WC-type VC ((0001) in-plane biaxial strain of +1%) was studied in MACE-MPA-0 (machine-learned potential), where its ΔE vs. the undeformed cell equals 2.975 meV/atom and its avg. in-plane stress (+ = tension) equals 5.007 GPa. Zn2VAsO7 (C2/m) was studied in GGA-PBEsol, where its electron effective mass equals 2.58 m_e. B3 AlP was studied in GGA-PBEsol, where its mean atomic volume equals 20.5 A^3/atom. Within HSE, YLiSeTe (#156) is found to have a computed energy band gap of 1.74 eV. Ga₂AsCl (#31) ((001) in-plane biaxial strain of -2%) was studied in GGA-PBEsol, where its lowest Γ-point phonon frequency excluding acoustic modes (imaginary reported as negative) equals 37.07 cm-1. Within LAK, Sn₂NiCoPd₂Si₂ (#6) is found to have a D(E) averaged from about 0.2 eV below to about 0.2 eV above EF of 0.238 states/eV per atom. Within MACE-MPA-0 (machine-learned potential), MnNb₄S₈ (#194) (remark: not the ground state) is found to have a mean atomic volume of 18.4 A^3/atom. Experimentally, MnNb4S8 (P63/mmc) has a volume of 18.39 Å³/atom (diffraction). TaNbSi₄ (#22) was studied in GGA-PBEsol, where its mean atomic volume equals 14.4 A^3/atom. Al₄NPAs₂ (#8) was studied in r²SCAN, where its computed energy band gap equals 0.49 eV. AlIn₂Cu₃O₆ (#12) ((010) in-plane biaxial strain of +3%) was studied in GGA-PBEsol, where its electron effective mass equals 0.48 m_e. Within GGA-PBEsol, MgRb₂C₂O₆ (#166) is found to have an E_f of -1.96 eV per atom. PdCoRu₂Si₈ (#160) was studied in PET-OMat-S (machine-learned potential), where its mean atomic volume equals 14.8 A^3/atom. Within DFT-LDA, HfF₂I₂ (#65) (under an applied pressure of 0.5 GPa) is found to have a harmonic mean of the directional hole effective masses of 0.680 m_e. Within r²SCAN, GeSb₂Se₂Te₂ (#166) ((0001) in-plane biaxial strain of -1.5%) is found to have an out-of-plane strain normal to (0001) of 1.636 %. Within r²SCAN, CuAgSe (#63) (+3.6% shear, axes [001] and [100]) is found to have an average nearest-neighbor distance of 2.440 Å, a smallest first-neighbour distance of selenium of 2.380 Å and a distance from Se to its farthest first-shell neighbor of 2.560 Å. Within PET-OMat-S+D3(BJ) (machine-learned potential), YSc2GaN4 (Cm) (at 8 GPa) is found to have a mean atomic volume of 11.3 A^3/atom. Within Tersoff (force field), SiC (I-4m2) (+2% biaxial strain in the (001) plane) is found to have a ΔE vs. the undeformed cell of 7.670 meV/atom and an avg. in-plane stress (+ = tension) of 5.684 GPa. Within HSE, CsI (Fm-3m) (+3% biaxial strain in the (001) plane, other dimensions held) is found to have a computed energy band gap of 4.86 eV. When unstrained CsI (Pm-3m) is measured, the band gap is 6.2 eV. Pb2SbNbO6 (Amm2) was studied in GGA-PBE, where its mean atomic volume equals 19.3 A^3/atom. Within WC, Ag₃Hf (#221) is found to have a D(E) averaged from about 0.2 eV below to about 0.2 eV above EF of 1.163 states/eV per atom and an average Fermi velocity of 3.391 10⁵ m/s. Within r²SCAN, AgCo₃ (#187) is found to have a magnetic moment of 1.34 μB per atom. Within GLLB-SC, Ti₃Bi₄O₁₂ (#12) is found to have a harmonic mean of the directional hole effective masses of 1.774 m_e. Within DFT-LDA, Nb₃Zr₂C₂N₃ (#160) ((112̄0) in-plane biaxial strain of +2%) is found to have a D(E) averaged from about 0.2 eV below to about 0.2 eV above EF of 0.362 states/eV per atom. Within GGA-PBE, NiAs-type MnSe ((0001) in-plane biaxial strain of -2%) is found to have a mean atomic volume of 18.6 A^3/atom. In the lab, unstrained MnSe (P63mc) shows a volume of 24.70 Å³/atom (diffraction).